DFT results

Q: What does LDA+SOC give for NaNbS<sub>2</sub> (P-6m2, no. 187)?
A: The harmonic average of the effective mass of holes over crystal directions is 0.642 mₑ.

Task: estimate the GGA-PBEsol result for Hg4SeSTe2 (I-4).
Answer: formation energy from the elements -0.16 eV per atom

Q: What does GGA-PBEsol give for Fe<sub>4</sub>Ni<sub>2</sub>InGa (P-4m2, no. 115)?
A: The D(E) averaged from about 0.2 eV below to about 0.2 eV above E<sub>F</sub> is 0.582 states/eV per atom, the spin polarization P close to the Fermi level is -17.25 % and the largest single-site spin moment (m<sub>max</sub>) is 2.658 Bohr magnetons.

Task: estimate the HSE result for In<sub>2</sub>Al<sub>2</sub>PAs<sub>3</sub> (Cmmm, no. 65).
Answer: calculated VBM–CBM gap 0.00 eV

Task: estimate the r²SCAN result for Mo<sub>2</sub>Ru<sub>7</sub>Co (P3m1, no. 156).
Answer: a-axis lattice constant 2.712 Å, c lattice constant 21.48 Å, crystal density 11.63 g/cm3 and average nearest-neighbor distance 2.633 Å

Task: estimate the HISS result for Mn<sub>2</sub>Au<sub>5</sub>Si (Pbam, no. 55).
Answer: D(E) averaged from about 0.4 eV below to about 0.4 eV above E<sub>F</sub> 0.251 states/eV per atom, spin polarization P close to the Fermi level -17.75 % and largest single-site spin moment (m<sub>max</sub>) 4.629 Bohr magnetons

Task: estimate the optB88-vdW result for Ir<sub>2</sub>Co<sub>3</sub>Ag (P3m1, no. 156).
Answer: formation energy from the elements 0.17 eV per atom

Q: What does GGA-PBEsol give for pyrite-type palladium diselenide (ε = +2% along [010], all other strain components zero)?
A: The strain energy is 2.376 meV/atom and the uniaxial stress (tension positive) is 2.147 GPa.

Task: estimate the r²SCAN result for MgHg<sub>2</sub>ZnTe<sub>4</sub> (R3m, no. 160).
Answer: m<sub>e</sub>* 0.05 mₑ

Task: estimate the optB88-vdW result for C<sub>12</sub>O<sub>12</sub>Ru<sub>4</sub>S<sub>4</sub> (I-43m, no. 217) (under an applied pressure of 4.5 GPa).
Answer: average volume per atom 13.7 Å3/atom

Task: estimate the GGA-PBEsol result for Sc<sub>4</sub>PtNi<sub>2</sub>In (R-3m, no. 166) (remark: without LO-TO splitting).
Answer: highest phonon wavenumber at q = 0 (without LO–TO splitting) 250 cm^-1

Task: estimate the r²SCAN result for V<sub>2</sub>Re<sub>7</sub> (P-3m1, no. 164) (biaxially strained by -1.6% in the (0001) plane).
Answer: D(E) averaged from about 0.2 eV below to about 0.2 eV above E<sub>F</sub> 0.728 states/eV per atom, strain energy 14.58 meV/atom and average of the two in-plane principal stresses (tension taken as positive) -10.16 GPa

Q: What does DFT-LDA give for Mg<sub>3</sub>Pb<sub>3</sub>Cu<sub>4</sub>In<sub>4</sub> (Cm, no. 8) (ordered, space group Cm, 38% unlike pairs) (remark: doubtful: it includes the strain energy of another functional's geometry)?
A: The relative energy taking the C2/m atomic ordering with 100% unlike-species pairs as zero is 15.47 meV/atom.

Task: estimate the GGA-PBEsol result for Mg<sub>4</sub>CdS<sub>4</sub>Te (I4/m, no. 87).
Answer: formation energy from the elements -1.13 eV per atom

Q: What does r²SCAN give for Ba2I3Br (P-3m1)?
A: The average volume per atom is 40.2 Å3/atom.

Task: estimate the GGA-PBEsol result for BaHg<sub>2</sub>P<sub>2</sub> (P-3m1, no. 164).
Answer: minimum optical phonon frequency ω<sub>min</sub> at the Γ point (imaginary modes negative) 43.28 cm^-1

Q: What does WC give for Cu<sub>4</sub>MnSi<sub>2</sub>S<sub>7</sub> (C2, no. 5)?
A: The magnetization M is 0.36 μ_B/atom.

Task: estimate the r²SCAN result for Sc<sub>5</sub>Sb<sub>4</sub>Te (Immm, no. 71).
Answer: D(E) averaged from about 0.2 eV below to about 0.2 eV above E<sub>F</sub> 0.254 states/eV per atom

Task: estimate the HSE result for stannite copper zinc germanium selenide (I-42m, no. 121).
Answer: average volume per atom 22.1 Å3/atom
Measurements on it find a volume of 21.73 Å³/atom (diffraction).

Task: estimate the r²SCAN result for CdMg<sub>3</sub>Te<sub>4</sub> (Pmm2, no. 25).
Answer: m<sub>e</sub>* 0.18 mₑ

Q: What does GGA-PBEsol give for Mg<sub>3</sub>La<sub>2</sub>LuN<sub>3</sub>O<sub>3</sub> (C2/m, no. 12)?
A: The m<sub>e</sub>* is 0.30 mₑ.

Q: What does GGA-PBEsol give for Sc<sub>3</sub>TiSn<sub>2</sub>N<sub>2</sub> (P3m1, no. 156) (biaxially strained by -0.8% in the (0001) plane)?
A: The calculated VBM–CBM gap is 0.00 eV.

Q: What does r²SCAN give for Hg<sub>2</sub>TeS (P4/mmm, no. 123)?
A: The a-axis lattice constant is 4.137 Å, the c lattice constant is 5.836 Å, the crystal density is 9.323 g/cm3 and the average nearest-neighbor distance is 2.918 Å.

Task: estimate the HSE result for UIr6Ge6 (P6/mmm) (remark: not the ground state).
Answer: magnetization M 0.16 μ_B/atom

Q: What does MACE-MPA-0 (machine-learned potential) give for DySnO (P4/nmm, no. 129) (remark: not the ground state)?
A: The single-crystal elastic constant C44 is 11.38 GPa, the ν<sub>VRH</sub> is 0.325, the longitudinal wave speed c<sub>L</sub> in a polycrystal is 3.518 km/s, the S-wave velocity of the polycrystalline material is 1.790 km/s and the Debye temperature derived from elastic moduli is 216.7 K.

Task: estimate the GGA-PBEsol result for Ir<sub>4</sub>Sb<sub>4</sub>TeS<sub>3</sub> (R3, no. 146) (at the lattice parameters of Ir<sub>4</sub>Bi<sub>4</sub>TeS<sub>3</sub>).
Answer: harmonic average of the effective mass of holes over crystal directions 0.441 mₑ and optical transition energy (median) 3.093 eV

Task: estimate the GGA-PBEsol result for MgPb<sub>4</sub>SSe<sub>4</sub> (I4/m, no. 87) (biaxially strained by -0.5% in the (001) plane).
Answer: harmonic average of the effective mass of holes over crystal directions 0.174 mₑ, strain energy 0.721 meV/atom and average of the two in-plane principal stresses (tension taken as positive) -0.773 GPa

Task: estimate the HSE result for CaRhF6 (R-3) (remark: doubtful: it includes the strain energy of another functional's geometry).
Answer: formation energy from the elements -2.60 eV per atom

Task: estimate the GGA-PBEsol result for rutile vanadium dioxide (P4<sub>2</sub>/mnm, no. 136) (+1.5% shear deformation between [110] and [001]).
Answer: D(E) averaged from about 0.2 eV below to about 0.2 eV above E<sub>F</sub> 0.504 states/eV per atom, spin polarization P close to the Fermi level 83.07 %, largest single-site spin moment (m<sub>max</sub>) 0.799 Bohr magnetons, strain energy 0.914 meV/atom and shear stress σ<sub>s</sub> 2.021 GPa

Q: What does GAM give for Ti<sub>3</sub>Ni<sub>4</sub> (I4/mmm, no. 139)?
A: The D(E) averaged from about 0.2 eV below to about 0.2 eV above E<sub>F</sub> is 1.176 states/eV per atom.

Q: What does PET-OMat-S (machine-learned potential) give for TaNb<sub>2</sub>C (Cmmm, no. 65) (remark: without LO-TO splitting)?
A: The highest phonon wavenumber at q = 0 (without LO–TO splitting) is 715 cm^-1.

Q: What does HSE06+D3 give for SeO2 (Pmc21) (at 1 GPa)?
A: The calculated lowest direct bandgap is 5.591 eV.